Simulation summary

Q: What does r²SCAN+rVV10 give for Zr2SiAsTe2 (space group P-4m2)?
A: The density of electronic states g(E) within roughly 0.2 eV on either side of the Fermi level is 0.232 states/eV per atom.

Task: estimate the PBEsol+D3 result for LiH3S2 (space group C2/m) (remark: doubtful).
Answer: average electron effective mass 0.85 m0

Task: estimate the PET-OMAD-S (machine-learned potential) result for B1 rubidium chloride.
Answer: E_f -2.0 eV/atom
In experiments on RbCl (Fm-3m), the formation enthalpy is -435.4 kJ/mol (298 K).

Task: estimate the r²SCAN result for Zr2BiSb (space group R3m) (-2.25% uniaxial strain along [0001]).
Answer: average strain perpendicular to the loading direction 0.981 %

Q: What does sX-LDA give for Ga4P2AsSb (space group P-4m2)?
A: The computed minimum vertical band gap is 0.849 eV.

Task: estimate the DFT-LDA result for Sr2MgBN3 (space group P4/mmm).
Answer: E_f -1.3 eV/atom

Q: What does PBEsol+D3(BJ) give for As5P3 (space group P1) (remark: doubtful: it includes the strain energy of another functional's geometry)?
A: The alloy formation energy referenced to the Cmce phases of phosphorus and arsenic is 35.73 meV/atom.

Q: What does GGA-PBEsol give for NbTiMo2 (space group Imm2) (on the lattice of NbWMo2)?
A: The intrinsic resistivity at 300 K is 13 μΩ·cm.

Task: estimate the vdW-DF3-opt1 result for SrTiPt2Ga (space group I-4m2).
Answer: density of electronic states g(E) within roughly 0.2 eV on either side of the Fermi level 1.012 states/eV per atom

Task: estimate the PET-OMat-S (machine-learned potential) result for MgZrIrGa (space group F-43m).
Answer: B_0 137 GPa

Q: What does r²SCAN give for V2MoRu (space group P4/mmm)?
A: The a-axis lattice constant is 4.275 Å, the c is 3.014 Å, the ρ is 9.011 g/cm³ and the nearest-neighbor distance averaged over all atoms is 2.615 Å.

Task: estimate the GGA-PBEsol result for H4PF (space group P-43m).
Answer: mean clamped-ion dielectric constant 3.408, directionally averaged long-wavelength refractive index 1.846 and optical anisotropy Δn (n_e − n_o) 0.000

Q: What does HSE give for Ta5Cr (space group C2/m) (+2% uniaxial strain along [001])?
A: The computed band gap is 0.0 eV.

Q: What does PET-MAD-S 1.6 (machine-learned potential) give for Mg2Hg2ZnS5 (space group R3m) (on the lattice of Cd2Hg2ZnS5)?
A: The lowest zone-center optical phonon frequency (negative if imaginary) is 24.16 cm⁻¹.

Q: What does r²SCAN+rVV10 give for V2Co3Al (space group P4/mmm)?
A: The density of electronic states g(E) within roughly 0.2 eV on either side of the Fermi level is 0.471 states/eV per atom, the spin polarization near the Fermi level is 86.60 % and the largest local spin magnetic moment μ_spin is 1.525 μB.

Q: What does HSE give for Ba2GaTaO6 (space group Fm-3m)?
A: The computed band gap is 5.5 eV.

Q: What does PET-MAD-S 1.6 (machine-learned potential) give for HfZrZnAg (space group P4mm) (remark: doubtful: it relaxed to a cell whose proportions differ from the given one's by over 8%)?
A: The Voigt–Reuss–Hill shear modulus is 38.78 GPa, the Young's modulus (Voigt–Reuss–Hill average) is 103.3 GPa, the single-crystal elastic constant C11 is 129.7 GPa, the single-crystal elastic constant C12 is 96.59 GPa, the single-crystal elastic constant C13 is 81.76 GPa and the single-crystal elastic constant C33 is 145.9 GPa.

Task: estimate the r²SCAN result for delafossite YCuO2 (space group R-3m) (+4.5% shear strain between [11-20] and [1-100]) (remark: without LO-TO splitting).
Answer: highest optical phonon frequency at Γ 679 cm⁻¹

Task: estimate the r²SCAN+rVV10 result for Ba2Ir2CoRhB4 (space group C222).
Answer: E_f -0.5 eV/atom

Q: What does HISS give for Ti2Rh6B (space group Fm-3m)?
A: The computed band gap is 0.0 eV.

Q: What does optB88-vdW give for hcp metallic silver (space group P63/mmc)?
A: The cell volume per atom is 18 A^3/atom.
In experiments on it, the volume is 17.81 Å³/atom (diffraction).

Task: estimate the r²SCAN result for Al2PAs (space group P-4m2) (+2.4% uniaxial strain along [001]).
Answer: a-axis lattice constant 3.911 Å, c 5.707 Å, ρ 3.041 g/cm³, nearest-neighbor distance averaged over all atoms 2.407 Å, distance from arsenic to the closest atom in its first coordination shell 2.448 Å and largest As–ligand distance in the first coordination shell 2.448 Å

Task: estimate the GGA-PBEsol result for Na2CdZrO4 (space group I-4).
Answer: cell volume per atom 16 A^3/atom

Q: What does GGA-PBEsol give for Ba2BiI (space group R-3m) (remark: doubtful)?
A: The ε_s is 15.

Task: estimate the PET-OMat-S (machine-learned potential) result for Ni4CuAgAl6 (space group C2/m).
Answer: B_0 141 GPa

Task: estimate the HSE result for lanthanum yttriate (space group P21/m).
Answer: cell volume per atom 19 A^3/atom

Task: estimate the DFT-LDA result for Ti2VB2 (space group P4/mbm).
Answer: cell volume per atom 11 A^3/atom

Task: estimate the PET-MAD-S 1.6 (machine-learned potential) result for KBrI2 (space group P63/mmc).
Answer: single-crystal elastic constant C11 5.67 GPa, single-crystal elastic constant C12 5.50 GPa, single-crystal elastic constant C13 7.96 GPa, single-crystal elastic constant C33 23.75 GPa and single-crystal elastic constant C44 -0.06 GPa

Task: estimate the HSE result for Cs2Cu2Cl2IBr (space group Amm2) (+4.5% uniaxial strain along [001], other dimensions held).
Answer: computed minimum vertical band gap 3.201 eV, E_strained − E_unstrained 4.057 meV/atom and tension-positive uniaxial stress 0.784 GPa

Q: What does PET-MAD-S 1.6 (machine-learned potential) give for IrRhZnSn (space group F-43m)?
A: The B_0 is 175 GPa.

Q: What does GGA-PBEsol give for HfZrRuZn (space group I4/mmm) (on the lattice of HfNbRuZn) (remark: without LO-TO splitting)?
A: The highest optical phonon frequency at Γ is 250 cm⁻¹.

Task: estimate the vdW-DF3-opt2 result for ZrTiNi6 (space group Cmmm).
Answer: cell volume per atom 12 A^3/atom